At the r²SCAN+D3(BJ) level, Al2Ge4O11 (P-1, no. 2) (+0.5% uniaxial strain parallel to [010]) shows a lattice constant a of 5.274 Å, a lattice constant b of 5.326 Å, a lattice constant c of 9.435 Å, a density of 3.774 g/cm³, a mean distance to the nearest neighbour of 1.737 Å and a shortest distance from O to its first shell of neighbours of 1.689 Å.

At the PET-OMAD-S (machine-learned potential) level, cesium gold indium bromide (Cs2AuInBr6) (P4/mmm, no. 123) shows a volume of 32.6 Å³ per atom.

At the MACE-MPA-0 (machine-learned potential) level, MgZn2O3 (P3m1) shows a shear modulus (Hill average) of 42.31 GPa, a Young's modulus (Hill average) of 114.3 GPa, an elastic constant C11 of 193.2 GPa, an elastic constant C12 of 108.5 GPa, an elastic constant C13 of 91.23 GPa and an elastic constant C33 of 183.3 GPa.

According to PET-MAD-S 1.6 (machine-learned potential), rubidium gold copper oxide (Rb6AuCuO2) (P-6m2, no. 187) (ε_biax = +2.4% in the (0001) plane) has a volume of 36.0 Å³ per atom.

According to SevenNet-l3i5 (machine-learned potential), strontium zirconium titanium oxide (Sr2ZrTiO6) (Pmm2, no. 25) has a volume of 13.8 Å³ per atom.

At the DFT-PBE level, CoPd2As (Pnma) shows an energy of formation of -0.13 eV per atom.

According to DFT (LDA), GaAlSb2 (R3m) has a volume of 28.0 Å³ per atom.

At the PBE+D3(BJ) level, WSSe (R3m, no. 160) shows a density of 8.819 g/cm³, a mean distance to the nearest neighbour of 2.452 Å, a lattice constant a of 3.220 Å, a lattice constant c of 18.55 Å and a mean distance from the W site to its 6 nearest neighbours of 2.472 Å.

According to PBE+D2, GeMoAs2F4 (Amm2, no. 38) (remark: doubtful) has a mean electron mass of 1.40 electron masses.

At the hybrid DFT (HSE06) level, a free-standing 2D crystal of Pb2SSe shows a calculated band gap of 1.81 eV.

According to PBE+rVV10L, a free-standing 2D crystal of BiSbTe3 has a calculated smallest direct gap of 0.987 eV.

At the DFT-PBEsol level, Zn4S3Se (P3m1) (+2% uniaxial strain along [11-20], other dimensions held) shows a hole mass (harmonic mean over directions) of 0.360 m_e, an energy relative to the unstrained cell of 2.620 meV/atom and a uniaxial stress, positive in tension of 2.308 GPa.

Experiment gives VSi2 (P6422) a C44 of 135.7 GPa (experimental value quoted from Chu et al. 1996). At the PET-OMat-S (machine-learned potential) level, C40 vanadium disilicide (P6422, no. 181) shows an elastic constant C44 of 120.7 GPa.

According to DFT (LDA), Ga3AsSb2 (P3m1, no. 156) (remark: doubtful) has a density of states within about 0.2 eV of the Fermi level of 0.035 states/eV per atom.

According to PET-MAD-S 1.6+D3(BJ) (machine-learned potential), indium gallium arsenide (In4GaAs5) (Imm2, no. 44) has an energy of formation of -0.37 eV per atom.

In the lab, BN (hexagonal, P63/mmc) shows a band gap of 6.4 eV (approximate). At the PBE0@PBE level, BN (boron nitride) (P63/mmc, no. 194) (NiAs-type starting geometry) shows a calculated band gap of 3.29 eV.